| Compound | Space group | Case | Method | Result | expt. |
|---|---|---|---|---|---|
| orthorhombic Ca2MoO4 | Pbca, #61 | bands: r2scan, kelvin: 600 | r²SCAN+DMFT on the frontier bands at 600 K, paramagnetic | Eg (paramagnetic, frontier-band DMFT) 1.6 eV; long-lived μ_loc (DMFT, frontier bands) 2 μB | - |
| Li2Mn(CO3)2(O2) | P-1 | transition: Néel | r²SCAN+U fit to orders | Curie-Weiss temperature from energy mapping -53 K | - |
| SrYSnSb3 | P3m1 | - | DFT-r2SCAN | E_f -0.8 eV atom⁻¹ | - |
| monoclinic S (sulfur) | P2/c, #13 | treated as non-magnetic | r²SCAN+rVV10 | calculated bandgap energy 2.5 eV | S (orthorhombic, Fddd): band gap 2.6 eV |
| tetragonal LaHf4Mo2 | P4/nmm, #129 | - | DFT-r2SCAN | ρ 11.43 g/cc; ΔE vs. competing phases 155 meV/atom; atomization energy per atom 5.72 eV atom⁻¹; DOS(EF) 1.58 per eV per atom | - |
| UOs3B | Pm-3m | - | DFT-PBEsol | ρ 18.88 g/cc; ΔE vs. competing phases 175 meV/atom; DOS(EF) 1.27 per eV per atom | - |
| orthorhombic CoHfSnO6 | P212121, #19 | - | r²SCAN+U+rVV10 | maximum local magnetic moment 0.95 μB; magnetic polarization J 0.00 T; energy of the lowest non-ferromagnetic order relative to the ferromagnetic state -3 meV per magnetic atom | - |
| TiTa3O8 | Immm | - | DFT-r2SCAN | maximum local magnetic moment 0.70 μB; magnetic polarization J 0.05 T; abs((N_↑ − N_↓)/(N_↑ + N_↓)) at EF 29 % | - |
| Ir3B | R-3c | (01-18) surface | DFT-r2SCAN | work function φ 5.5 eV | - |
| V5Tc5O24 | C2 | - | DFT-HSE06 | calculated bandgap energy 1.5 eV | - |
| tetragonal K2Na2VMo3O12 | P4mm, #99 | - | DFT-r2SCAN | E_f -2.3 eV atom⁻¹ | - |
| Fe11O12 | P-1 | - | r²SCAN+U | ρ 5.63 g/cc; ΔE vs. competing phases 40 meV/atom | - |
| hexagonal CaCdSe2 | P63/mmc, #194 | - | DFT-r2SCAN | E_f -1.4 eV atom⁻¹ | - |
| FeVO3 | Pna21 | - | r²SCAN+U | ρ 4.81 g/cc; ΔE vs. competing phases 29 meV/atom | - |
| monoclinic Ba2MnAlN3 | P21, #4 | - | DFT-r2SCAN | ρ 5.46 g/cc; ΔE vs. competing phases 200 meV/atom; atomization energy per atom 4.42 eV atom⁻¹ | - |
| Cs4TiO4 | P-421c | - | a learned potential, on a structure that the potential relaxed and DFT didn't | MLIP-relaxed volume (no DFT relaxation) 24.72 Å³ per atom; E_f (MLIP energy and geometry, not DFT-relaxed) -2.193 eV atom⁻¹; MLIP energy above competing phases (MLIP-relaxed structure, no DFT relaxation) 47 meV/atom | - |
| tetragonal Mg3GeO5 | P4/nmm, #129 | - | DFT-r2SCAN | calculated bandgap energy 3.7 eV | - |
| orthorhombic NiHfSe4 | Pnma, #62 | - | r²SCAN+rVV10 | E_f -0.8 eV atom⁻¹ | - |
| Fe4CuAl8 | I4/mmm | no spin | DFT-r2SCAN | ρ 5.20 g/cc; atomization energy per atom 4.19 eV atom⁻¹; DOS(EF) 0.122 per eV per atom | - |
| monoclinic Fe18O25(OH)4 | C2, #5 | - | r²SCAN+U+rVV10 | ρ 4.77 g/cc; ΔE vs. competing phases 42 meV/atom | - |
| triclinic Fe3IrCd | P-1, #2 | - | DFT-r2SCAN | E_f 0.0 eV atom⁻¹ | - |
| CaFeO2 | C2/m | - | r²SCAN+U | atomic volume 12 Å³ per atom | CaFeO2 (P4/mmm): volume 12.69 Å³/atom (diffraction) |
| orthorhombic Sc2Ag3Ge3 | Imma, #74 | - | DFT-r2SCAN | atomic volume 18 Å³ per atom | - |
| monoclinic CaFe8In4V2O24 | C2, #5 | - | r²SCAN+U | ρ 4.84 g/cc; ΔE vs. competing phases 227 meV/atom | - |
| orthorhombic CoGe (cobalt monogermanide) | Pnma, #62 | - | the learned potential PET-OMATPES, at its own relaxed structure and not DFT's | volume after relaxation with a machine learning potential 12.84 Å³ per atom; MLIP formation energy (MLIP-relaxed structures) -0.105 eV atom⁻¹; machine-learned force field energy above the hull of competing phases at MLFF-optimised geometries -52 meV/atom | - |
| Co6PdPt | P-6m2 | - | DFT-r2SCAN | E_f -0.1 eV atom⁻¹ | - |
| tetragonal Cr4B | P-4m2, #115 | - | DFT-r2SCAN | E_f -0.2 eV atom⁻¹ | - |
| orthorhombic SrAu4S3 | Pnma, #62 | - | DFT-r2SCAN | atomic volume 23 Å³ per atom | - |
| ScHfSi | Pmc21 | - | DFT-r2SCAN | E_f -0.6 eV atom⁻¹ | - |
| orthorhombic Ca2Sc2O5 | Cmcm, #63 | - | derived from the RPA on formation and cohesion (on r²SCAN's orbitals) | RPA-calculated energy of formation per atom of oxygen -6.41 eV | - |
| triclinic Zn2Ga2O5 | P-1, #2 | - | DFT-r2SCAN | ρ 6.17 g/cc; ΔE vs. competing phases 54 meV/atom; atomization energy per atom 4.41 eV atom⁻¹ | - |
| As2Te3 | Cmc21 | - | G0W0 with spin-orbit coupling | calculated bandgap energy 1.4 eV | As2Te3 (amorphous): optical gap 0.83 eV (300 K, liquid quenched) |